We ran PBE+D3(BJ) on a sheet of BiTeCl [P63mc] (1 layer) and found that its direction-averaged hole mass mh (harmonic mean) is 0.441 mₑ.

We ran PBE on the neutral nitrogen vacancy (site 1 of 2) in β-Si3N4 [P63/m, No. 176] (28-atom cell) and found that its average nearest-neighbor outward relaxation at the defect site is -0.079 angstrom and its max. displacement of host atoms is 0.081 angstrom.

When Sn substituting for Ga (site 2 of 2) in InGa2Al3N6 [P3m1] (1 in 6) is calculated with PBE, the lattice parameter a is 3.246 angstrom, the c lattice constant is 16.00 angstrom, the average nearest-neighbor distance at the 4-coordinate dopant site is 2.110 angstrom and the relative variation of the volume per atom is 2.587 %.

We ran LDA on Ta7TiC8 [Pmmm] and found that its DOS near EF (about ±0.4 eV) is 0.311 states/eV per atom.

When SnGe2SiO8 [Pm, No. 6] is calculated with PBEsol, the average electron effective mass is 0.25 mₑ.

When the (10-10) surface of ZrTi2 [P6/mmm] (12.1 Å film) is calculated with PBEsol, the work function φ is 3.60 eV.

We ran RPBE on ordered ZnS0.5Se0.5 (11-20) [P3m1, No. 156] (7.9 Å film) and found that its ionisation energy is 5.95 eV.

We ran PBE on HfZrO4 [Cmmm] and found that its calculated electronic band gap is 3.65 eV.

When the neutral aluminum vacancy in AlCu [P4/mmm, No. 123] (32-atom cell) is calculated with PBEsol, the average nearest-neighbor outward relaxation at the defect site is -0.031 angstrom and the max. displacement of host atoms is 0.098 angstrom.

We ran LDA on silicon replacing antimony (next to 6 Se) in a sheet of Sb2Se2Te (under -1.6% of biaxial strain in its plane, 25% Si) (remark: doubtful) and found that its work function φ is 5.22 eV.

Measurements on bulk GeO2 (hexagonal, quartz type, P3121) find a band gap of 6.6 eV. When the (0001) surface of alpha-quartz GeO2 [P3121] (9.5 Å film) is calculated with PBE0@PBE, the calculated min. direct gap is 6.246 eV.

We ran PBEsol on a neutral Hf vacancy (7-fold site) in a sheet of Hf2Te3S3 (under +1% of biaxial strain in its plane, 32-atom cell) and found that its work function φ is 4.75 eV.

We ran PET-MAD-S 1.6 (machine-learned potential) on HfTi2N3 [I4/mmm] and found that its second-order elastic constant C44 is 111.2 GPa, its Poisson's ratio (Hill) is 0.245, its longitudinal sound velocity vl (polycrystalline) is 7.183 km s⁻¹, its polycrystalline transverse sound velocity is 4.173 km s⁻¹ and its Debye temperature (elastic) is 631.9 K.

We ran PBEsol on TaWO4 (100) [Cmmm, No. 65] (10.5 Å film) (remark: doubtful) and found that its DOS near EF (about ±0.2 eV) is 0.457 states/eV per atom.

We ran PBEsol on MnHgSeTe [P3m1, No. 156] (remark: not the ground state) and found that its lattice parameter a is 4.382 angstrom, its c lattice constant is 7.102 angstrom, its mass density is 6.496 g/cm³, its average nearest-neighbor distance ⟨dNN⟩ is 2.578 angstrom and its min. internuclear distance is 2.466 angstrom.

When a neutral Si vacancy (site 2 of 14) in GeSi14C [P3m1] (48-atom cell) is calculated with PBEsol, the average nearest-neighbor outward relaxation at the defect site is -0.411 angstrom and the max. displacement of host atoms is 0.671 angstrom.

We ran PBEsol on N substituting for C in CSi7 [P-4m2] (1 in 4) (remark: doubtful) and found that its energy of substitution is -0.82 eV.

We ran HSEsol on a freestanding sheet of ZrSnS4 [P2/m, No. 10] (1 layer) and found that its EA is 6.18 eV.

When the neutral hafnium vacancy in ordered Hf0.5Zr0.5N [P-6m2, No. 187] (36-atom cell) is calculated with PBEsol, the DOS near EF (about ±0.4 eV) is 0.269 states/eV per atom.

We ran PBEsol on Ta5WNb2C6 [Pm, No. 6] and found that its DOS near EF (about ±0.4 eV) is 0.324 states/eV per atom and its mixing energy relative to Ta3NbC3 and W3NbC3 in the R3m structure is 22.23 meV atom⁻¹.

When Be2CdZnTe3Se (010) [Cm, No. 8] (10.3 Å film) is calculated with r2SCAN (remark: doubtful: it includes the strain energy of another functional's geometry), the specific surface energy is 0.34 J/m².

When Sr2TiMnO6 [P4/mmm, No. 123] is calculated with LDA (remark: not the ground state; doubtful), the DOS near EF (about ±0.4 eV) is 0.139 states/eV per atom and the degree of spin polarisation around EF is 72.34 %.

We ran SevenNet-l3i5 (machine-learned potential) on GeHfSiO6 [P2] and found that its E_form is -2.56 eV/atom.

When phosphorus replacing germanium in Pb2CGe [P-4m2, No. 115] (25% P) is calculated with PBEsol, the DOS near EF (about ±0.4 eV) is 0.294 states/eV per atom.

When NaAgO2 (100) [C2/m, No. 12] (8.4 Å film) is calculated with PBEsol, the ionisation energy is 5.46 eV.

In the lab, MgS (Fm-3m) shows a = 5.2 Å (298 K, X-ray powder diffraction) and a density of 2.66 g/cm³ (NaCl type). When rocksalt MgS is calculated with PBEsol, the lattice parameter a is 5.178 angstrom, the mass density is 2.696 g/cm³, the average nearest-neighbor distance ⟨dNN⟩ is 2.589 angstrom and the min. internuclear distance is 2.589 angstrom.

We ran r2SCAN on CrSi2-type TaGe2 (0001) (11.3 Å film) and found that its DOS near EF (about ±0.2 eV) is 0.647 states/eV per atom.

In the lab, Mg2Si (Fm-3m) shows a formation enthalpy of -67 kJ/mol, or -0.23 eV/atom. When Mg2Si [Fm-3m, No. 225] is calculated with PET-OMat-S (machine-learned potential), the E_form is -0.15 eV/atom.

We ran PBEsol on a neutral aluminum-on-antimony antisite defect (next to 1 Al and 3 Ga) in Ga5AlSb6 [P2, No. 3] (24-atom cell, from the pure elements) and found that its E_form is 1.59 eV.

We ran PBE on ordered HgSe0.5S0.5 [P-4m2, No. 115] and found that its calculated energy separation between the highest filled and lowest empty states is 0.000 eV.

When ordered GaP0.8As0.2 [I-4, No. 82] is calculated with PBE, the direction-averaged hole mass mh (harmonic mean) is 0.173 mₑ.

We ran LAK on the neutral arsenic vacancy (site 1 of 5) in ordered In0.4Al0.6As [Cm, No. 8] (30-atom cell) (remark: doubtful) and found that its net spin magnetisation per cell is 0.333 μB and its highest spin moment of any atom is 0.044 μB.